LaMo(PO4)2 (P-3m1) by r2SCAN+U (remark: has imaginary modes; without LO-TO splitting) → maximum zone-center phonon frequency (no LO-TO splitting) 1139 cm^-1
PtS2O8 (No. 12) by r2SCAN+rVV10 (remark: without LO-TO splitting) → maximum zone-center phonon frequency (no LO-TO splitting) 1349 cm^-1
ordered Sc0.5Al0.5N (No. 26) by r2SCAN (remark: without LO-TO splitting) → maximum zone-center phonon frequency (no LO-TO splitting) 737 cm^-1
NdLiGeO4 (No. 60) by r2SCAN (remark: without LO-TO splitting) → maximum zone-center phonon frequency (no LO-TO splitting) 770 cm^-1
Cu2AsO4Cl (No. 11) by r2SCAN (remark: without LO-TO splitting) → maximum zone-center phonon frequency (no LO-TO splitting) 934 cm^-1
Ca2SiF8 (C2/m) by r2SCAN (remark: without LO-TO splitting) → maximum zone-center phonon frequency (no LO-TO splitting) 828 cm^-1
Lu3Gd5O12 (No. 24) by r2SCAN (remark: without LO-TO splitting) → maximum zone-center phonon frequency (no LO-TO splitting) 588 cm^-1
LaYO3 (Imma) by r2SCAN (remark: has imaginary modes; without LO-TO splitting) → maximum zone-center phonon frequency (no LO-TO splitting) 638 cm^-1
BaYFe2O5 (P4/mmm) by r2SCAN+U (remark: has imaginary modes; without LO-TO splitting) → maximum zone-center phonon frequency (no LO-TO splitting) 534 cm^-1
4H-MnBaO3 (No. 194) by r2SCAN+U (remark: without LO-TO splitting) → maximum zone-center phonon frequency (no LO-TO splitting) 718 cm^-1; vs lab value: MnBaO3 (P63mc): highest zone-centre phonon 663 cm⁻¹ (polycrystal, 300 K, infrared reflectivity)
CuAgBa2S2F2 (No. 115) by r2SCAN (remark: has imaginary modes; without LO-TO splitting) → maximum zone-center phonon frequency (no LO-TO splitting) 295 cm^-1
MgZrIrAl (F-43m) by r2SCAN (remark: without LO-TO splitting) → maximum zone-center phonon frequency (no LO-TO splitting) 338 cm^-1
Al2Ba3N4 (No. 52) by r2SCAN (remark: without LO-TO splitting) → maximum zone-center phonon frequency (no LO-TO splitting) 694 cm^-1
CaSr2O3 (No. 164) by r2SCAN (remark: without LO-TO splitting) → maximum zone-center phonon frequency (no LO-TO splitting) 477 cm^-1
ZnS (No. 156) by r2SCAN (remark: without LO-TO splitting) → maximum zone-center phonon frequency (no LO-TO splitting) 343 cm^-1; vs lab value: ZnS (F-43m): highest zone-centre phonon 277.5 cm⁻¹ (16 K, Raman scattering)
Eu2BN2I (No. 11) by r2SCAN (remark: without LO-TO splitting) → maximum zone-center phonon frequency (no LO-TO splitting) 1729 cm^-1
SrMgGe (P4/nmm) by r2SCAN (remark: without LO-TO splitting) → maximum zone-center phonon frequency (no LO-TO splitting) 278 cm^-1
PtPd2ZnO6 (No. 65) by r2SCAN (remark: without LO-TO splitting) → maximum zone-center phonon frequency (no LO-TO splitting) 736 cm^-1
Rb2AgPS4 (P-1) by r2SCAN+rVV10 (remark: without LO-TO splitting) → maximum zone-center phonon frequency (no LO-TO splitting) 574 cm^-1
Lu7YO12 (I212121) by r2SCAN (remark: without LO-TO splitting) → maximum zone-center phonon frequency (no LO-TO splitting) 613 cm^-1
Al4Sc2Sr6O15 (No. 5) by r2SCAN (remark: without LO-TO splitting) → maximum zone-center phonon frequency (no LO-TO splitting) 945 cm^-1
W11MoO36 (Pmmm) by r2SCAN (remark: has imaginary modes; without LO-TO splitting) → maximum zone-center phonon frequency (no LO-TO splitting) 987 cm^-1
Ca3SiO (No. 74) by r2SCAN (remark: without LO-TO splitting) → maximum zone-center phonon frequency (no LO-TO splitting) 393 cm^-1
MnZnBaSe3 (No. 63) by r2SCAN+rVV10 (remark: without LO-TO splitting) → maximum zone-center phonon frequency (no LO-TO splitting) 231 cm^-1
Mg2EuSb2 (No. 164) by PBEsol+U (remark: without LO-TO splitting) → maximum zone-center phonon frequency (no LO-TO splitting) 235 cm^-1
BaCo2F6 (P-31m) by r2SCAN+U (remark: without LO-TO splitting) → maximum zone-center phonon frequency (no LO-TO splitting) 448 cm^-1
InBi2S4 (No. 55) by r2SCAN+rVV10 (remark: has imaginary modes; without LO-TO splitting) → maximum zone-center phonon frequency (no LO-TO splitting) 265 cm^-1
ordered Ag3Ta0.5Nb0.5S4 (No. 115) by r2SCAN+rVV10 (remark: without LO-TO splitting) → maximum zone-center phonon frequency (no LO-TO splitting) 397 cm^-1
Sr3BCNCl2 (Pnma) by r2SCAN (remark: without LO-TO splitting) → maximum zone-center phonon frequency (no LO-TO splitting) 1591 cm^-1
TaZn2N3 (No. 36) by r2SCAN (remark: without LO-TO splitting) → maximum zone-center phonon frequency (no LO-TO splitting) 845 cm^-1
Ca3AlN3 (P21/c) by r2SCAN (remark: without LO-TO splitting) → maximum zone-center phonon frequency (no LO-TO splitting) 705 cm^-1
Sb4Se3S3 (P21/m) by r2SCAN+rVV10 (remark: without LO-TO splitting) → maximum zone-center phonon frequency (no LO-TO splitting) 323 cm^-1